* monoclinic NaC$_6$H$_3$O$_5$N$_2$·H$_2$O [C2]: r²SCAN+rVV10 G 11 GPa, Young's modulus 28 GPa
* B2 ZrPd [Pm$\bar{3}$m]: DFT (LDA) formation enthalpy -0.60 eV atom⁻¹ [experimental value: ZrPd (Cm): formation enthalpy = -122.6 kJ/mol (high-temperature mixing calorimetry at 1400 K)]
* cubic In$_4$GeSe$_4$(111) [Pa$\bar{3}$]: r²SCAN+rVV10 (remark: may be polar) γ$_{surf}$ 0.68 J m-2
* monoclinic PbZn$_{11}$W$_{12}$O$_{48}$ [C2]: r²SCANh formation enthalpy -2.10 eV atom⁻¹
* Ta4Co5 [I4/mmm]: DFT-r2SCAN total magnetic moment per atom 0.47 μ_B/atom
* tetragonal Cd$_5$OS$_4$ [I$\bar{4}$]: DD-RSH-CAM with spin-orbit coupling calculated E$_g$ 2.26 eV
* Cs2SnSe3 [C2/m]: r²SCAN+rVV10 mass per unit volume 4.38 g cm⁻³, ΔE vs. competing phases -29 meV/atom, cohesive energy per atom 3.30 eV atom⁻¹
* monoclinic CuInMo$_2$O$_8$ [C2/c], carriers: electrons: HSE06 with spin-orbit coupling where it matters, at 300 K conduction-band DOS effective mass from HSE06 3.09 m0
* cubic ZrTaTc$_2$(110) [Fm$\bar{3}$m]: DFT-r2SCAN vacuum work function 4.36 eV
* orthorhombic Ga$_4$Se$_3$ [Pnnm]: the study of doping limits (r²SCAN+rVV10, against HSE06's band edges) n-type doping limit below the conduction band minimum 0.77 eV, VBM-referenced Fermi energy at the hole-doping limit 0.35 eV
* orthorhombic NiCu$_5$ [Cmmm]: DFT-r2SCAN formation enthalpy 0.01 eV atom⁻¹
* HfTi3N [C2/m], (10-1) surface: DFT-r2SCAN vacuum work function 4.12 eV
* cubic Fe$_2$O$_3$(111) [Ia$\bar{3}$]: r²SCAN+U adsorption energy for CO bound to a cationic metal or metalloid centre -0.33 eV
* orthorhombic NaLuTi$_2$O$_6$ [Pmc2$_1$]: DFT-HSE06 calculated direct gap E$_g$^dir 4.60 eV
* hexagonal ThFeCo$_4$ [P$\bar{6}$m2]: DFT-r2SCAN calculated E$_g$ 0.00 eV
* rhombohedral Ta$_2$Nb$_5$Co$_6$ [R$\bar{3}$m], Mg at infinite dilution: DFT-r2SCAN enthalpy of solution of Mg 0.59 eV, solution energy of Mg at the solubility limit 0.59 eV, Mg-induced volume change per dopant atom -0.6 Å³